Computed values

Task: estimate the r2SCAN+rVV10 result for Nb incorporated on the In sublattice (Nb_{In}) (site 1 of 2) in monoclinic indium vanadate (space group No. 12) (with 12.5% niobium) (remark: doubtful).
Answer: computed largest gap near E_F 2.390 eV

Task: estimate the RS-DDH result for a neutral As antisite on the Sb site (AsSb) (next to 3 Al and 1 In) in In₂Al₂AsSb₃ (space group No. 1) (32-site supercell).
Answer: computed largest gap near E_F 0.638 eV and computed E_gap (HOMO-LUMO) 0.638 eV

Q: What does TASK give for zinc aluminate spinel?
A: The computed largest gap near E_F is 5.996 eV and the computed E_gap (HOMO-LUMO) is 5.996 eV.

Q: What does HSE06+D3(BJ) give for Se incorporated on the Si sublattice (SeSi) in orthorhombic silicon disulfide (1-in-12 replacement)?
A: The computed largest gap near E_F is 2.942 eV and the computed E_gap (HOMO-LUMO) is 2.942 eV.

Experiment gives undoped LuVO4 (I41/amd) a band gap of 3.87 eV (luminescence excitation spectra).
Q: What does mBEEF give for Au incorporated on the vanadium sublattice (Au_{V}) in zircon-type lutetium orthovanadate (1-in-8 replacement) (remark: doubtful)?
A: The computed largest gap near E_F is 1.616 eV.

Experimentally, Cu3Nb2O8 (P-1) has a band gap of 2.5 eV (film, 145 nm, 295 K, UV-vis absorption edge).
Q: What does r2SCANh give for Lu incorporated on the Nb sublattice (LuNb) in Cu₃Nb₂O₈ (space group No. 2) (1-in-4 replacement) (remark: not the ground state; doubtful: the cell isn't fully relaxed)?
A: The computed largest gap near E_F is 1.395 eV, the computed E_gap (HOMO-LUMO) is 1.395 eV, the net magnetic moment of the simulation cell (spin only) is 4 μ_B and the maximum spin magnetic moment on a single atom is 0.732 μ_B.

Task: estimate the SCAN result for CsVCl₆ (space group No. 216).
Answer: computed largest gap near E_F 1.127 eV and computed E_gap (HOMO-LUMO) 1.127 eV

Q: What does GW (G0W0@r2SCAN) give for P incorporated on the C sublattice (PC) (next to 1 H) in ZnC₄H₂O₄ (space group No. 15) (with 6.25% phosphorus) (remark: doubtful)?
A: The computed largest gap near E_F is 3.663 eV.

Q: What does HSE06 hybrid DFT give for Mg₃Zn₄O₇ (space group No. 44)?
A: The computed largest gap near E_F is 3.341 eV and the computed E_gap (HOMO-LUMO) is 3.341 eV.

Q: What does HSE06 hybrid DFT give for Cd substituting for Zn (site 3 of 4) in Zn6SSe5 (space group Pmm2) (1 in 24)?
A: The computed largest gap near E_F is 2.342 eV and the computed E_gap (HOMO-LUMO) is 2.342 eV.

Task: estimate the HSE06 hybrid DFT result for Cs incorporated on the Rb sublattice (CsRb) in Rb₂ZrBr₆ (space group No. 87) (1-in-8 replacement).
Answer: computed largest gap near E_F 3.913 eV and computed E_gap (HOMO-LUMO) 3.913 eV

Q: What does HSE06 hybrid DFT give for Hg incorporated on the Cd sublattice (HgCd) in Sr₂CdO₃ (space group No. 44) (1-in-5 replacement)?
A: The computed largest gap near E_F is 2.643 eV and the computed E_gap (HOMO-LUMO) is 2.643 eV.

Q: What does HSE06 hybrid DFT give for Rb incorporated on the Ba sublattice (RbBa) (site 1 of 2) in Ba₂ZnO₃ (space group No. 15) (1-in-8 replacement) (remark: doubtful: the k-mesh, or the interpolation on it, may be too coarse)?
A: The computed largest gap near E_F is 4.282 eV.

Q: What does HSE06 hybrid DFT give for Mo₂S₃Te (space group No. 12)?
A: The computed largest gap near E_F is 1.085 eV and the computed E_gap (HOMO-LUMO) is 1.085 eV.

When CsNiF3 (P63/mmc) is measured, the ordered moment is 2.26 μB (for Ni, neutron diffraction).
Q: What does HSE06 hybrid DFT give for CsNiF3 (space group R3m)?
A: The computed largest gap near E_F is 6.068 eV, the computed E_gap (HOMO-LUMO) is 6.068 eV and the maximum spin magnetic moment on a single atom is 1.796 μ_B.

Experiment gives undoped TaNO (P21/c) a band gap of 2.5 eV.
Task: estimate the DFT (PBEsol) result for Te incorporated on the Ta sublattice (TeTa) in baddeleyite-type TaNO (with 12.5% tellurium) (remark: doubtful).
Answer: computed largest gap near E_F 0.825 eV

Task: estimate the HSE06 hybrid DFT result for Ga incorporated on the Zn sublattice (GaZn) in BeZn₃Se₄ (space group No. 215) (1-in-12 replacement).
Answer: computed largest gap near E_F 1.865 eV, computed E_gap (HOMO-LUMO) 0.197 eV, net magnetic moment of the simulation cell (spin only) 1 μ_B and maximum spin magnetic moment on a single atom 0.266 μ_B

When SrTiO3 (perovskite, I4/mcm) is measured, the band gap is 3.25 eV (single crystal, 8 K, time-gated photoluminescence).
Task: estimate the HSE06 hybrid DFT result for a neutral O interstitial (Oᵢ) in tetragonal strontium titanate (space group No. 140) (40-site supercell).
Answer: computed largest gap near E_F 3.404 eV and computed E_gap (HOMO-LUMO) 3.404 eV

Q: What does HSE06 hybrid DFT give for BiSbSeTe₂ (space group No. 8)?
A: The computed largest gap near E_F is 0.826 eV and the computed E_gap (HOMO-LUMO) is 0.826 eV.

Task: estimate the HISS result for Na incorporated on the K sublattice (NaK) in CsKMgPb (space group No. 40) (1-in-8 replacement).
Answer: computed largest gap near E_F 0.305 eV and computed E_gap (HOMO-LUMO) 0.305 eV

Task: estimate the HSE06 hybrid DFT result for Cu₂GeSSe₂ (space group No. 8).
Answer: computed largest gap near E_F 1.129 eV and computed E_gap (HOMO-LUMO) 1.129 eV

Q: What does r2SCAN meta-GGA give for Zn substituting for B in LiBaBO3 (space group P21/c) (25% Zn)?
A: The computed largest gap near E_F is 4.249 eV and the computed E_gap (HOMO-LUMO) is 0.233 eV.

Task: estimate the HSE06 hybrid DFT result for CaCo₂P₂ (space group No. 154) (remark: doubtful: the k-points may have missed a band edge, or a crossing of bands).
Answer: computed largest gap near E_F 0.775 eV and computed E_gap (HOMO-LUMO) 0.775 eV

Measurements on undoped BiNbO4 (P-1) find a band gap of 3.36 eV (powder, diffuse reflectance).
Q: What does HSE06 hybrid DFT give for Sb substituting for Bi (6-fold site) in BiNbO4 (space group P-1) (1 in 4)?
A: The computed largest gap near E_F is 3.767 eV and the computed E_gap (HOMO-LUMO) is 3.767 eV.

Experimentally, Sc0.20Al0.80N (wurtzite, P63mc) has a band gap of 5.4 eV (film, optical absorption).
Task: estimate the r2SCAN meta-GGA result for a neutral Al interstitial in ScAl4N5 (space group I-4m2) (50-atom cell).
Answer: computed largest gap near E_F 1.465 eV and computed E_gap (HOMO-LUMO) 0.374 eV

Task: estimate the N12-SX result for a neutral Ga vacancy (VGa) in PbGaBO₄ (space group No. 62) (28-site supercell).
Answer: computed largest gap near E_F 2.569 eV, computed E_gap (HOMO-LUMO) 0.000 eV, net magnetic moment of the simulation cell (spin only) 3 μ_B and maximum spin magnetic moment on a single atom 0.667 μ_B

Task: estimate the WC result for Cl incorporated on the F sublattice (ClF) in CaNiF₆ (space group No. 148) (1-in-24 replacement).
Answer: computed largest gap near E_F 1.031 eV and computed E_gap (HOMO-LUMO) 1.031 eV

Task: estimate the HSE06 hybrid DFT result for SrCa₂As₂ (space group No. 164).
Answer: computed largest gap near E_F 2.179 eV and computed E_gap (HOMO-LUMO) 2.179 eV

Q: What does EV93 give for F substituting for O in PNO (space group Cc) (1 in 12)?
A: The computed largest gap near E_F is 2.393 eV and the computed E_gap (HOMO-LUMO) is 1.798 eV.

Task: estimate the HISS result for Al substituting for Ga (next to 1 Ga, 1 S and 2 Te) in a sheet of Ga3TeSeS (8.33% Al) (remark: doubtful: the k-mesh, or the interpolation on it, may be too coarse).
Answer: computed largest gap near E_F 2.655 eV and computed E_gap (HOMO-LUMO) 2.655 eV

Q: What does TPSSh give for Ir incorporated on the Rh sublattice (IrRh) in CuRhSnSe₄ (space group No. 74) (1-in-4 replacement)?
A: The computed largest gap near E_F is 0.787 eV and the computed E_gap (HOMO-LUMO) is 0.787 eV.

Q: What does DFT (PBEsol) give for a neutral Ca antisite on the Li site (CaLi) in LiCaAs (space group No. 129) (24-site supercell) (remark: doubtful: the moment doesn't fit the electron count, so bands are partly filled on this k-mesh)?
A: The computed largest gap near E_F is 1.055 eV and the computed E_gap (HOMO-LUMO) is 0.000 eV.